Relaxed structures from a DFT study of interstitial Fe in ZnTe (F-43m)

They can include metastable forms and reference structures, such as a clean host or a free molecule. Learned potentials proposed many of the starting structures, and made any amorphous part.

A periodic cell (FeTe64Zn64, charge -1, atomic moments summing to 2.8 μB), relaxed in r2SCAN+rVV10:
129
Lattice="-12.1628 0 12.1628 0 12.1628 12.1628 -12.1628 12.1628 0" pbc="T T T"
Zn -3.04 3.047 0.006
Zn -6.081 3.039 3.042
Zn -9.124 6.083 3.039
Zn -12.165 9.127 3.041
Zn -9.134 12.149 3.03
Zn -12.183 15.198 3.06
Te -4.561 4.559 4.561
Te -7.602 7.6 4.562
Te -10.648 10.636 4.562
Te -13.697 13.661 4.569
Zn -9.121 3.039 6.083
Zn -12.167 6.085 6.081
Zn -6.08 6.08 6.084
Zn -0.021 6.06 6.08
Zn -9.126 9.123 6.082
Zn -12.181 12.145 6.091
Zn -6.087 12.153 6.076
Zn -15.203 15.198 6.083
Zn -9.209 15.194 6.099
Te -7.602 4.558 7.603
Te -10.642 7.597 7.604
Te -4.559 7.599 7.604
Te -13.691 10.619 7.607
Te -7.603 10.637 7.606
Te -10.662 13.636 7.638
Te -16.722 13.675 7.603
Te -13.693 16.712 7.615
Zn -12.157 3.048 9.124
Zn -15.2 6.087 9.126
Zn -9.121 6.079 9.135
Zn -12.167 9.114 9.133
Zn -6.087 9.118 9.127
Zn -15.206 12.15 9.12
Zn -18.243 15.198 9.123
Zn -12.175 15.188 9.129
Zn -6.091 15.205 9.136
Zn -15.201 18.237 9.123
Zn -9.146 18.259 9.146
Zn -9.129 12.134 9.15
Te -10.647 4.559 10.643
Te -7.601 7.604 10.642
Te -16.719 10.619 10.635
Te -4.564 10.643 10.643
Te -19.758 13.661 10.629
Te -13.679 13.656 10.646
Te -7.607 13.675 10.647
Te -16.709 16.712 10.632
Te -10.655 16.717 10.646
Te -13.686 19.767 10.64
Te -13.675 7.584 10.652
Te -10.639 10.612 10.661
Zn -9.105 3.034 12.141
Zn -6.081 6.061 12.14
Zn -18.236 12.146 12.144
Zn -15.195 15.188 12.149
Zn -12.158 0.01 12.168
Zn -18.246 6.085 12.159
Zn -12.13 6.105 12.197
Zn -21.285 9.126 12.161
Zn -15.194 9.114 12.159
Zn -9.152 9.074 12.206
Zn -3.052 9.117 12.168
Zn -12.158 12.141 12.168
Zn -6.094 12.158 12.168
Zn -9.129 15.202 12.16
Zn -12.17 18.242 12.155
Te -19.774 16.727 13.618
Te -13.684 4.557 13.679
Te -10.585 7.528 13.741
Te -16.723 7.596 13.684
Te -19.763 10.636 13.679
Te -13.666 10.613 13.687
Te -7.607 10.639 13.674
Te -16.687 13.636 13.662
Te -22.806 13.687 13.683
Te -10.642 13.676 13.684
Te -4.562 13.679 13.684
Te -13.679 16.717 13.669
Te -7.603 16.722 13.682
Te -16.733 19.762 13.679
Te -10.645 19.762 13.681
Te -13.685 22.806 13.681
Zn -18.226 15.194 15.113
Zn -15.192 6.079 15.205
Zn -18.244 9.123 15.2
Zn -12.121 9.074 15.174
Zn -6.09 9.137 15.213
Zn -15.176 12.134 15.197
Zn -9.122 12.148 15.204
Zn -12.167 15.203 15.197
Fe -21.243 18.177 15.242
Zn -15.178 18.259 15.179
Zn -15.209 24.32 15.21
Te -13.685 7.604 16.725
Te -16.72 10.637 16.723
Te -10.653 10.64 16.718
Te -19.773 13.647 16.714
Te -13.679 13.675 16.719
Te -7.602 13.679 16.724
Te -22.865 16.728 16.714
Te -16.666 16.721 16.693
Te -10.644 16.722 16.723
Zn -19.828 16.775 16.65
Te -19.796 19.828 16.694
Te -13.68 19.768 16.723
Te -16.72 22.805 16.727
Zn -15.199 9.119 18.239
Zn -9.114 9.139 18.236
Zn -12.16 12.159 18.232
Zn -15.19 15.205 18.235
Zn -18.287 18.273 18.202
Zn -15.219 21.275 18.249
Zn -18.244 24.317 18.245
Te -13.684 10.644 19.763
Te -16.731 13.69 19.757
Te -10.643 13.679 19.764
Te -19.794 16.721 19.821
Te -13.682 16.723 19.767
Te -16.724 19.742 19.764
Te -22.809 19.762 19.756
Te -19.761 22.804 19.769
Zn -12.158 9.117 21.274
Zn -15.211 12.169 21.279
Zn -18.24 21.275 21.269
Zn -21.279 24.32 21.28
Te -13.686 13.683 22.803
Te -16.722 16.723 22.807
Te -19.765 19.768 22.808
Te -22.808 22.805 22.803

A periodic cell (FeTe64Zn64, charge +1, atomic moments summing to 2.9 μB), relaxed in r2SCAN+rVV10:
129
Lattice="-12.1628 0 12.1628 0 12.1628 12.1628 -12.1628 12.1628 0" pbc="T T T"
Zn -0.013 0.015 0.012
Zn -3.031 3.032 0.011
Zn -6.055 6.058 0.024
Zn -9.15 9.149 0.019
Zn -3.032 0.013 3.031
Zn -6.074 3.044 3.043
Zn -0.012 3.032 3.031
Zn -9.121 6.087 3.049
Zn -3.043 6.074 3.043
Zn -12.161 9.133 3.042
Zn -6.087 9.123 3.049
Zn -9.13 12.166 3.046
Te -4.564 4.563 4.565
Te -7.603 7.602 4.564
Te -10.641 10.64 4.564
Te -13.683 13.683 4.563
Zn -6.055 0.03 6.054
Zn -3.043 3.044 6.073
Zn -9.121 3.05 6.085
Zn -12.155 6.088 6.083
Zn -6.084 6.087 6.083
Zn -0.024 6.058 6.055
Zn -15.192 9.148 6.058
Zn -9.122 9.125 6.082
Zn -3.049 9.123 6.086
Zn -12.157 12.17 6.075
Zn -6.085 12.161 6.085
Te -7.602 4.563 7.602
Te -10.64 7.602 7.602
Te -4.563 7.602 7.603
Te -13.68 10.642 7.6
Te -7.602 10.642 7.603
Te -16.722 13.686 7.605
Te -10.633 13.687 7.599
Te -13.688 16.722 7.603
Zn -12.161 3.044 9.13
Zn -6.086 3.05 9.12
Zn -15.188 6.059 9.148
Zn -9.121 6.084 9.121
Zn -3.049 6.087 9.121
Zn -18.241 9.139 9.132
Zn -12.158 9.123 9.118
Zn -6.083 9.125 9.121
Zn -0.021 9.149 9.148
Zn -15.207 12.158 9.113
Zn -9.12 12.161 9.12
Zn -3.047 12.166 9.13
Zn -12.184 15.181 9.107
Zn -9.151 0.027 9.15
Zn -9.212 18.221 9.209
Te -10.64 4.562 10.64
Te -13.68 7.601 10.642
Te -7.602 7.602 10.64
Te -16.727 10.627 10.638
Te -10.641 10.641 10.64
Te -4.564 10.64 10.641
Te -19.762 13.686 10.644
Te -13.692 13.671 10.644
Te -7.598 13.687 10.633
Te -16.724 16.724 10.643
Te -13.687 19.763 10.645
Te -10.671 16.68 10.671
Zn -9.13 3.044 12.16
Zn -12.161 6.077 12.161
Zn -6.083 6.087 12.154
Zn -15.2 9.113 12.166
Zn -9.119 9.123 12.157
Zn -3.043 9.133 12.161
Zn -18.256 12.156 12.157
Zn -12.162 12.158 12.161
Zn -6.075 12.17 12.156
Zn -15.209 15.204 12.16
Zn -9.107 15.182 12.183
Zn -12.176 18.255 12.175
Te -13.683 4.562 13.683
Te -16.724 7.602 13.69
Te -10.642 7.601 13.679
Te -19.766 10.642 13.688
Te -13.684 10.639 13.683
Te -7.6 10.642 13.679
Te -22.804 13.683 13.685
Te -16.724 13.668 13.673
Te -10.644 13.672 13.69
Te -4.562 13.683 13.684
Te -19.766 16.725 13.678
Te -13.682 16.715 13.682
Te -7.603 16.722 13.689
Te -16.725 19.765 13.681
Te -10.644 19.763 13.688
Te -13.684 22.805 13.684
Zn -9.149 6.059 15.188
Zn -12.167 9.114 15.199
Zn -6.059 9.148 15.19
Zn -15.206 12.16 15.205
Zn -9.114 12.159 15.205
Zn -18.265 15.179 15.176
Zn -12.16 15.204 15.208
Zn -15.186 18.261 15.186
Te -13.689 7.602 16.724
Te -16.726 10.642 16.727
Te -10.637 10.627 16.726
Te -19.768 13.685 16.732
Te -13.673 13.668 16.724
Te -7.605 13.687 16.722
Te -22.814 16.718 16.718
Te -16.681 16.667 16.681
Te -10.643 16.724 16.725
Te -19.753 19.745 16.72
Te -13.681 19.765 16.725
Te -16.719 22.812 16.72
Zn -18.142 18.193 18.139
Zn -9.132 9.138 18.241
Zn -21.296 15.219 18.232
Zn -12.158 12.157 18.254
Zn -15.178 15.18 18.264
Te -13.688 10.642 19.766
Te -16.732 13.686 19.768
Te -10.644 13.686 19.762
Te -13.678 16.725 19.766
Te -19.759 16.784 19.759
Fe -19.755 19.689 19.767
Te -16.721 19.742 19.752
Te -22.826 19.751 19.77
Te -19.764 22.835 19.763
Zn -18.233 15.218 21.295
Te -13.684 13.683 22.805
Te -16.717 16.718 22.814
Te -19.771 19.75 22.826
Te -22.812 22.812 22.812

A periodic cell (FeTe64Zn64, charge +2, atomic moments summing to 3.6 μB), relaxed in r2SCAN+rVV10 with forces of up to 0.11 eV/Å left:
129
Lattice="-12.1628 0 12.1628 0 12.1628 12.1628 -12.1628 12.1628 0" pbc="T T T"
Zn -3.052 3.058 0.015
Zn -6.069 6.07 0.012
Zn -9.12 9.125 0.027
Zn -12.156 12.159 0.027
Zn -3.037 0.005 3.044
Zn -6.067 3.057 3.029
Zn -3.13 6.003 2.952
Zn -9.119 6.088 3.041
Zn -6.101 9.124 3.043
Zn -9.125 12.165 3.048
Zn -12.164 15.192 3.046
Zn -12.159 9.125 3.051
Te -4.561 4.561 4.579
Te -7.605 7.605 4.561
Te -10.641 10.643 4.563
Te -13.679 13.68 4.563
Zn -9.121 3.074 6.077
Zn -12.16 6.1 6.081
Zn -6.1 6.09 6.075
Zn -15.192 9.125 6.084
Zn -9.129 9.125 6.08
Zn -3.142 9.132 6.074
Zn -18.218 12.158 6.086
Zn -12.161 12.158 6.082
Zn -6.105 12.163 6.08
Zn -15.198 15.192 6.078
Zn -9.126 15.193 6.085
Zn -12.159 18.16 6.085
Te -7.598 4.566 7.607
Te -10.64 7.605 7.603
Te -4.566 7.593 7.61
Te -13.68 10.643 7.602
Te -7.605 10.644 7.601
Te -16.72 13.687 7.606
Te -10.642 13.683 7.601
Te -13.691 16.719 7.613
Zn -6.079 3.046 9.121
Zn -12.164 3.076 9.119
Zn -15.201 6.089 9.123
Zn -9.124 6.09 9.119
Zn -18.215 9.125 9.123
Zn -12.163 9.125 9.115
Zn -6.103 9.127 9.113
Zn -21.27 12.182 9.134
Zn -15.195 12.165 9.119
Zn -9.124 12.168 9.12
Zn -12.158 15.193 9.117
Zn -6.085 15.212 9.14
Zn -15.208 18.241 9.131
Zn -8.993 18.141 9.242
Zn -12.158 21.295 9.215
Zn -3.192 12.331 9.28
Te -10.637 4.566 10.645
Te -13.681 7.605 10.639
Te -7.599 7.602 10.643
Te -10.642 10.644 10.639
Te -16.719 10.651 10.644
Te -19.757 13.692 10.648
Te -13.682 13.689 10.642
Te -7.604 13.68 10.64
Te -16.724 16.725 10.645
Te -4.575 10.619 10.662
Te -10.654 16.718 10.653
Te -13.688 19.758 10.653
Zn -12.164 6.092 12.143
Zn -15.197 9.128 12.143
Zn -9.129 9.127 12.14
Zn -12.161 12.164 12.139
Zn -9.121 3.047 12.163
Zn -6.08 6.087 12.162
Zn -18.24 12.169 12.164
Zn -6.078 12.187 12.165
Zn -15.201 15.21 12.162
Zn -9.105 15.213 12.157
Zn -12.157 18.252 12.184
Zn -15.192 21.289 12.189
Te -13.662 4.563 13.682
Te -16.725 7.626 13.678
Te -10.634 7.596 13.676
Te -7.579 10.619 13.666
Te -19.761 10.652 13.686
Te -13.693 10.66 13.674
Te -22.8 13.689 13.687
Te -16.726 13.693 13.68
Te -10.664 13.706 13.663
Te -4.556 13.682 13.688
Te -19.759 16.724 13.681
Te -13.684 16.727 13.683
Te -7.6 16.725 13.687
Te -16.722 19.763 13.684
Te -10.641 19.767 13.689
Te -13.678 22.806 13.69
Zn -12.16 9.138 15.114
Zn -8.962 12.328 15.053
Zn -9.113 6.079 15.191
Zn -15.209 12.183 15.19
Zn -18.243 15.21 15.204
Zn -12.158 15.235 15.208
Zn -15.198 18.252 15.207
Zn -18.218 21.289 15.214
Te -13.686 7.591 16.717
Te -16.733 10.662 16.705
Te -10.605 10.677 16.695
Te -19.764 13.69 16.723
Te -13.689 13.695 16.713
Te -22.792 16.722 16.713
Te -16.722 16.726 16.722
Te -10.641 16.733 16.725
Te -19.754 19.755 16.716
Te -13.681 19.767 16.724
Te -16.716 22.806 16.728
Te -7.571 13.708 16.75
Zn -12.149 12.274 18.246
Zn -15.195 15.235 18.245
Zn -18.221 18.252 18.249
Zn -21.184 21.301 18.241
Fe -12.136 9.187 18.28
Te -16.743 13.708 19.739
Te -19.746 16.712 19.749
Te -13.715 10.675 19.784
Te -10.622 13.704 19.782
Te -13.68 16.734 19.764
Te -22.773 19.741 19.791
Te -16.717 19.767 19.764
Te -19.749 22.817 19.786
Te -13.653 13.709 22.833
Te -16.718 16.727 22.805
Te -19.74 19.787 22.828
Te -22.784 22.819 22.817

A periodic cell (FeTe27Zn27, charge +2, atomic moments summing to 3.7 μB), relaxed in r2SCAN+rVV10 with forces of up to 0.17 eV/Å left:
55
Lattice="9.1221 0 -9.1221 0 9.1221 -9.1221 9.1221 9.1221 0" pbc="T T T"
Te 10.648 10.652 -16.753
Te 13.678 13.666 -16.756
Te 16.715 16.712 -16.759
Zn 6.132 9.115 -15.22
Zn 9.149 12.144 -15.208
Te 10.644 7.586 -13.714
Te 13.678 10.644 -13.693
Te 7.609 10.655 -13.706
Te 16.725 13.691 -13.735
Te 10.609 13.76 -13.744
Te 13.677 16.747 -13.718
Zn 6.153 6.154 -12.265
Zn 12.059 12.237 -12.302
Zn 9.123 9.108 -12.227
Te 10.636 4.538 -10.67
Te 7.611 7.615 -10.664
Te 13.678 7.572 -10.677
Te 4.563 10.642 -10.669
Te 16.704 10.646 -10.674
Te 10.668 10.651 -10.676
Te 7.598 13.666 -10.676
Te 13.681 13.703 -10.677
Te 10.642 16.749 -10.68
Fe 13.774 11.01 -10.571
Zn 9.165 6.115 -9.188
Zn 6.081 9.148 -9.158
Zn 2.973 6.151 -9.083
Zn 0.012 9.108 -9.103
Zn 12.138 9.062 -9.133
Zn 9.11 12.186 -9.129
Zn 6.101 15.173 -9.132
Zn 6.247 3.147 -8.994
Te 7.684 4.647 -7.554
Te 4.575 7.612 -7.628
Te 10.64 7.603 -7.614
Te 7.597 10.642 -7.635
Te 13.681 10.654 -7.648
Te 10.624 13.69 -7.629
Zn 6.05 6.112 -6.073
Zn 12.209 6.105 -6.132
Zn 3.007 9.102 -6.119
Zn 9.12 9.159 -6.115
Zn 6.101 12.186 -6.123
Zn 12.113 12.208 -6.094
Zn 9.121 15.231 -6.114
Te 4.564 4.543 -4.594
Te 7.621 7.602 -4.595
Te 10.638 10.638 -4.587
Zn 3.052 0.032 -3.064
Zn 6.073 3.039 -3.061
Zn 3.012 6.048 -3.095
Zn 6.095 9.058 -3.1
Zn 9.127 12.206 -3.115
Zn 9.101 6.107 -3.021
Zn 3.05 3.041 -0.039

A periodic cell (FeTe27Zn27, charge +1, atomic moments summing to 2.8 μB), relaxed in r2SCAN+rVV10 with forces of up to 0.24 eV/Å left:
55
Lattice="9.1221 0 -9.1221 0 9.1221 -9.1221 9.1221 9.1221 0" pbc="T T T"
Te 10.648 10.619 -16.718
Te 13.689 13.686 -16.725
Te 16.744 16.747 -16.702
Zn 9.118 6.086 -15.178
Zn 15.204 12.178 -15.184
Te 10.667 7.576 -13.676
Te 7.594 10.532 -13.675
Te 13.707 10.609 -13.687
Te 10.824 13.71 -13.74
Te 16.726 13.678 -13.678
Te 13.695 16.746 -13.659
Fe 8.695 12.715 -12.632
Zn 9.126 3.042 -12.158
Zn 6.094 6.074 -12.16
Zn 12.259 12.149 -12.156
Zn 9.15 9.035 -12.125
Zn 6.05 12.157 -12.097
Te 13.637 7.652 -10.671
Te 10.594 10.705 -10.681
Te 10.651 4.548 -10.641
Te 7.595 7.574 -10.614
Te 4.551 10.618 -10.611
Te 16.724 10.639 -10.642
Te 13.701 13.686 -10.626
Te 10.636 16.702 -10.641
Te 7.541 13.704 -10.478
Zn 12.157 3.046 -9.109
Zn 6.108 3.057 -9.124
Zn 3.037 6.08 -9.117
Zn 9.13 6.055 -9.118
Zn 6.084 9.113 -9.1
Zn 12.139 9.184 -9.142
Zn 15.082 6.254 -9.039
Zn 9.126 12.166 -9.019
Te 7.605 4.561 -7.576
Te 4.55 7.587 -7.6
Te 10.602 7.655 -7.645
Te 7.584 10.626 -7.573
Te 13.656 10.685 -7.624
Te 10.657 13.695 -7.564
Zn 12.248 6.259 -6.214
Zn 15.112 9.112 -6.165
Zn 9.149 3.055 -6.104
Zn 6.071 6.089 -6.079
Zn 3.047 9.116 -6.074
Zn 9.109 9.14 -6.054
Zn 3.04 3.057 -6.046
Te 7.608 7.573 -4.56
Te 10.643 10.639 -4.557
Te 4.59 4.54 -4.54
Zn 3.02 0.016 -3.023
Zn 3.053 6.056 -3.035
Zn 9.124 6.097 -3.046
Zn 6.114 9.124 -3.043
Zn 0.009 0.016 -0.014

A periodic cell (FeTe27Zn27, charge +1, atomic moments summing to 2.9 μB), relaxed in r2SCAN+rVV10:
55
Lattice="9.1221 0 -9.1221 0 9.1221 -9.1221 9.1221 9.1221 0" pbc="T T T"
Te 10.64 10.647 -16.72
Te 13.665 13.663 -16.719
Te 16.727 16.752 -16.722
Zn 9.12 6.098 -15.198
Zn 15.113 12.144 -15.11
Te 10.64 7.578 -13.689
Te 7.604 10.648 -13.686
Te 13.657 10.584 -13.657
Te 10.641 13.681 -13.684
Te 16.719 13.667 -13.666
Te 13.679 16.726 -13.679
Zn 9.095 9.102 -12.184
Zn 12.171 12.183 -12.171
Zn 6.06 6.109 -12.147
Te 10.686 10.575 -10.688
Te 10.634 4.564 -10.635
Te 7.593 7.603 -10.631
Te 13.688 7.577 -10.641
Te 4.557 10.64 -10.645
Te 16.718 10.645 -10.64
Te 7.612 13.659 -10.642
Te 13.682 13.681 -10.643
Te 10.645 16.726 -10.645
Zn 9.234 12.117 -9.228
Zn 6.086 3.059 -9.118
Zn 3.051 6.106 -9.142
Zn 9.115 6.09 -9.114
Zn 15.196 6.102 -9.116
Zn 12.184 9.101 -9.093
Zn 6.075 9.15 -9.126
Te 7.6 4.562 -7.601
Te 4.57 7.6 -7.611
Te 10.629 7.601 -7.592
Te 13.685 10.647 -7.606
Te 7.606 10.712 -7.611
Fe 7.6 13.611 -7.613
Te 10.645 13.663 -7.612
Zn 6.058 0.027 -6.057
Zn 3.053 3.028 -6.06
Zn 9.119 3.059 -6.085
Zn 6.089 6.091 -6.088
Zn 12.15 6.108 -6.06
Zn 3.024 9.105 -6.107
Zn 9.126 9.153 -6.075
Te 4.567 4.563 -4.57
Te 7.612 7.599 -4.572
Te 10.644 10.641 -4.559
Zn 6.059 3.029 -3.052
Zn 3.041 0.009 -3.04
Zn 0.024 3.025 -3.022
Zn 3.041 6.069 -3.041
Zn 9.143 6.106 -3.049
Zn 6.109 9.104 -3.023
Zn 0.025 0.028 -0.023
Zn 3.024 3.025 -0.023

A periodic cell (FeTe27Zn27, charge +2, net moment 4 μB), relaxed in HSE06:
55
Lattice="9.1221 0 -9.1221 0 9.1221 -9.1221 9.1221 9.1221 0" pbc="T T T"
Te 10.634 10.63 -16.733
Te 13.688 13.671 -16.681
Te 16.725 16.728 -16.725
Te 10.648 7.591 -13.68
Te 7.6 10.653 -13.676
Te 13.682 10.67 -13.685
Fe 13.677 13.633 -13.689
Te 10.682 13.672 -13.679
Te 16.686 13.671 -13.689
Te 13.683 16.723 -13.684
Zn 9.114 9.117 -12.207
Zn 6.154 6.191 -12.094
Zn 12.051 12.053 -12.049
Te 13.677 13.671 -10.685
Te 10.65 4.559 -10.649
Te 7.641 7.625 -10.602
Te 13.68 7.591 -10.648
Te 10.593 10.577 -10.595
Te 16.731 10.631 -10.636
Te 4.568 10.653 -10.645
Te 7.598 13.678 -10.646
Te 10.642 16.728 -10.642
Zn 6.113 3.015 -9.112
Zn 9.121 6.034 -9.123
Zn 3.01 6.117 -9.108
Zn 6.036 9.117 -9.13
Zn 12.208 9.118 -9.114
Zn 9.123 12.204 -9.122
Zn 9.121 18.24 -9.123
Te 7.648 10.578 -7.652
Te 7.595 4.559 -7.595
Te 4.564 7.59 -7.597
Te 10.599 7.626 -7.647
Te 13.676 10.652 -7.6
Te 10.646 13.677 -7.599
Zn 12.089 6.199 -6.153
Zn 6.2 12.053 -6.19
Zn 6.117 0.037 -6.114
Zn 9.115 3.015 -6.111
Zn 3.049 3.059 -6.073
Zn 0.015 6.117 -6.112
Zn 6.074 6.077 -6.071
Zn 3.011 9.114 -6.111
Zn 9.131 9.117 -6.039
Te 4.561 4.559 -4.562
Te 7.597 7.591 -4.566
Te 10.644 10.652 -4.57
Zn 3.009 0.037 -3.007
Zn 0.012 3.015 -3.009
Zn 6.075 3.06 -3.048
Zn 3.051 6.077 -3.049
Zn 9.11 6.118 -3.009
Zn 6.112 9.113 -3.011
Zn 3.012 3.016 -0.006
Zn 6.114 6.118 -0.012

A periodic cell (FeTe27Zn27, charge +1, net moment 3 μB), relaxed in HSE06 with forces of up to 0.11 eV/Å left:
55
Lattice="9.1221 0 -9.1221 0 9.1221 -9.1221 9.1221 9.1221 0" pbc="T T T"
Te 10.637 10.643 -16.73
Te 13.695 13.664 -16.702
Te 16.725 16.725 -16.728
Zn 9.125 6.104 -15.217
Zn 12.154 9.152 -15.209
Te 10.653 7.599 -13.694
Te 7.598 10.646 -13.68
Te 13.694 10.703 -13.695
Fe 13.695 13.618 -13.68
Te 10.631 13.669 -13.68
Te 16.7 13.664 -13.697
Te 13.688 16.734 -13.687
Zn 9.111 9.109 -12.191
Zn 15.21 9.151 -12.154
Zn 9.124 3.035 -12.147
Zn 6.093 6.115 -12.132
Zn 12.074 12.131 -12.074
Te 10.652 4.558 -10.653
Te 13.692 7.6 -10.655
Te 7.615 7.593 -10.634
Te 4.561 10.65 -10.646
Te 10.614 10.586 -10.616
Te 16.728 10.643 -10.638
Te 7.599 13.682 -10.642
Te 13.677 13.669 -10.63
Te 10.638 16.726 -10.639
Zn 9.122 0.006 -9.121
Zn 6.103 3.026 -9.107
Zn 12.148 3.035 -9.124
Zn 3.02 6.109 -9.106
Zn 9.123 6.057 -9.122
Zn 15.218 6.103 -9.126
Zn 6.05 9.103 -9.142
Zn 12.192 9.109 -9.111
Zn 9.132 12.183 -9.131
Te 7.657 10.565 -7.659
Te 7.591 4.561 -7.592
Te 4.551 7.604 -7.585
Te 10.634 7.591 -7.617
Te 13.678 10.646 -7.599
Te 10.639 13.681 -7.598
Zn 6.198 12.091 -6.197
Zn 6.104 0.024 -6.104
Zn 9.109 3.027 -6.102
Zn 3.045 3.057 -6.076
Zn 6.074 6.088 -6.072
Zn 12.136 6.116 -6.093
Zn 9.144 9.102 -6.05
Te 4.559 4.561 -4.561
Te 7.585 7.604 -4.553
Te 10.643 10.65 -4.562
Zn 3.02 0.02 -3.02
Zn 6.078 3.058 -3.045
Zn 3.049 6.089 -3.048
Zn 9.109 6.109 -3.022

A periodic cell (FeTe27Zn27, net moment 2 μB), relaxed in HSE06:
55
Lattice="9.1221 0 -9.1221 0 9.1221 -9.1221 9.1221 9.1221 0" pbc="T T T"
Te 10.61 10.666 -16.754
Te 16.689 16.816 -16.769
Te 13.591 13.7 -16.746
Zn 9.135 6.297 -15.2
Zn 12.128 9.159 -15.24
Zn 14.992 12.142 -15.166
Te 16.661 13.737 -13.762
Te 13.624 16.781 -13.756
Te 7.582 10.665 -13.729
Te 10.612 13.705 -13.726
Te 10.694 7.633 -13.644
Te 13.636 10.584 -13.633
Zn 9.095 9.157 -12.212
Zn 12.137 12.206 -12.203
Zn 18.203 12.224 -12.222
Zn 15.133 15.287 -12.221
Zn 12.221 6.12 -12.117
Zn 15.181 9.076 -12.117
Te 10.599 4.603 -10.69
Te 7.558 7.646 -10.693
Te 10.707 10.581 -10.708
Te 4.504 10.702 -10.71
Te 16.686 10.697 -10.698
Te 7.594 13.696 -10.748
Te 13.645 13.733 -10.69
Te 10.579 16.781 -10.711
Te 13.771 7.52 -10.566
Zn 9.174 12.138 -9.35
Zn 12.102 3.078 -9.157
Zn 9.082 6.131 -9.169
Zn 12.221 9.077 -9.156
Zn 6.013 9.185 -9.2
Zn 18.205 9.195 -9.165
Zn 15.168 12.217 -9.168
Zn 12.115 15.288 -9.203
Fe 6.153 15.109 -9.065
Te 4.522 7.644 -7.655
Te 10.591 7.651 -7.651
Te 7.546 10.722 -7.671
Zn 7.54 13.721 -7.682
Te 10.573 13.737 -7.677
Te 7.568 4.599 -7.646
Te 13.638 10.699 -7.649
Zn 9.088 3.082 -6.126
Zn 6.047 6.13 -6.13
Zn 12.095 6.122 -6.127
Zn 9.079 9.194 -6.137
Zn 15.169 9.193 -6.131
Zn 12.111 12.224 -6.133
Te 4.524 4.6 -4.616
Te 7.567 7.652 -4.624
Te 10.594 10.699 -4.618
Zn 6.057 3.074 -3.113
Zn 9.09 6.12 -3.12
Zn 12.116 9.174 -3.095

A periodic cell (FeTe27Zn27, charge -1, net moment 3 μB), relaxed in HSE06 with forces of up to 0.12 eV/Å left:
55
Lattice="9.1221 0 -9.1221 0 9.1221 -9.1221 9.1221 9.1221 0" pbc="T T T"
Te 10.611 10.667 -16.761
Te 16.662 16.839 -16.796
Te 13.59 13.717 -16.747
Zn 18.169 15.272 -15.289
Zn 12.105 9.147 -15.228
Zn 15.085 12.177 -15.206
Te 10.607 7.591 -13.73
Te 13.629 10.622 -13.682
Te 7.575 10.667 -13.726
Te 10.612 13.71 -13.726
Te 16.647 13.717 -13.667
Te 13.643 16.772 -13.732
Zn 12.164 6.154 -12.171
Zn 9.107 9.148 -12.231
Zn 15.142 9.117 -12.15
Zn 12.135 12.198 -12.203
Zn 18.202 12.219 -12.187
Zn 15.151 15.268 -12.178
Te 7.592 13.715 -10.754
Te 10.618 4.604 -10.685
Te 7.572 7.652 -10.684
Te 10.656 10.623 -10.709
Te 4.523 10.693 -10.693
Te 16.686 10.675 -10.691
Te 13.656 13.717 -10.682
Te 10.607 16.771 -10.694
Te 13.697 7.578 -10.632
Zn 9.131 12.177 -9.259
Zn 3.04 6.146 -9.188
Zn 9.1 6.134 -9.162
Zn 12.182 9.12 -9.189
Zn 6.04 9.174 -9.173
Zn 18.205 9.183 -9.156
Zn 15.178 12.2 -9.159
Zn 12.122 3.085 -9.138
Fe 6.083 15.172 -9.136
Te 10.669 13.719 -7.694
Zn 7.515 13.763 -7.71
Te 7.57 4.602 -7.641
Te 4.53 7.65 -7.642
Te 10.616 7.648 -7.643
Te 7.57 10.655 -7.648
Te 13.645 10.679 -7.649
Zn 9.091 3.076 -6.122
Zn 6.05 6.135 -6.112
Zn 12.114 6.112 -6.118
Zn 9.092 9.164 -6.121
Zn 15.179 9.184 -6.134
Zn 12.147 12.223 -6.139
Te 4.526 4.603 -4.597
Te 7.57 7.649 -4.597
Te 10.604 10.707 -4.614
Zn 6.074 3.085 -3.095
Zn 9.1 6.113 -3.104
Zn 12.124 9.178 -3.091

A periodic cell (FeTe27Zn27, charge +4), relaxed in HSE06 with forces of up to 0.10 eV/Å left:
55
Lattice="9.1221 0 -9.1221 0 9.1221 -9.1221 9.1221 9.1221 0" pbc="T T T"
Te 10.719 10.643 -16.697
Te 13.704 13.644 -16.748
Te 16.722 16.631 -16.727
Zn 12.167 9.076 -15.145
Te 10.655 7.571 -13.668
Te 13.71 10.617 -13.71
Te 16.743 13.641 -13.706
Te 7.621 10.64 -13.605
Te 13.626 16.622 -13.634
Te 10.78 13.802 -13.546
Zn 6.306 6.088 -12.153
Zn 9.173 9.073 -12.158
Zn 12.162 11.956 -12.165
Fe 12.167 15.321 -12.154
Te 13.547 13.794 -10.779
Te 10.65 4.546 -10.654
Te 13.667 7.57 -10.663
Te 16.705 10.635 -10.721
Te 10.693 16.626 -10.692
Te 7.627 7.631 -10.604
Te 4.592 10.634 -10.609
Te 10.614 10.617 -10.621
Te 7.582 13.642 -10.622
Zn 9.171 6.079 -9.174
Zn 12.158 9.074 -9.184
Zn 6.106 9.137 -9.093
Zn 9.116 12.155 -9.115
Zn 8.907 0.236 -8.899
Zn 6.281 2.87 -8.924
Zn 3.058 6.088 -8.891
Te 7.606 4.644 -7.598
Te 4.6 7.633 -7.567
Te 10.606 7.629 -7.636
Te 13.604 10.636 -7.628
Te 7.604 10.656 -7.6
Te 10.622 13.642 -7.582
Zn 6.305 0.24 -6.306
Zn 8.943 2.888 -6.256
Zn 12.15 6.087 -6.31
Zn 9.103 9.134 -6.107
Zn 6.087 12.156 -6.091
Zn 3.037 3.067 -6.037
Zn 0.046 6.071 -6.035
Zn 6.035 6.08 -6.028
Te 4.552 4.546 -4.552
Te 7.577 7.629 -4.598
Te 10.614 10.632 -4.593
Zn 3.045 0.192 -3.04
Zn 0.045 3.067 -3.048
Zn 6.037 3.067 -3.033
Zn 3.039 6.058 -3.042
Zn 8.904 6.088 -3.048
Zn 6.029 9.074 -3.047
Zn 6.035 6.071 -0.052
Zn 3.045 3.067 -0.043
